1. AgPd4Te (P21/m, monoclinic): r²SCAN+rVV10 formation energy -0.21 eV per atom
2. CrB-type TaB: DFT-PBEsol volume 11.1 Å³ per atom [experimental value: volume 11.21 Å³/atom (diffraction)]
3. Ir7Cr3 (C2/m, monoclinic): PBEsol+DMFT at 600 K with a fixed double counting, paramagnetic paramagnet's gap by DMFT 0.0 eV, mass enhancement by DMFT 1.89, electronic heat capacity coefficient γ by DMFT, per formula unit 52.9 mJ/(mol K²), largest instantaneous local moment along one axis by DMFT 2.38 μB, paramagnet's largest lasting local moment along one axis by DMFT 1.21 μB
4. Zn3MgO4 (Cm, monoclinic): DD-r²SCANH with spin-orbit coupling computed band gap 4.19 eV [experimental value: Mg0.25Zn0.75O (alloy, wurtzite, P63mc): band gap 3.8 eV (film, 300 K, optical absorption)]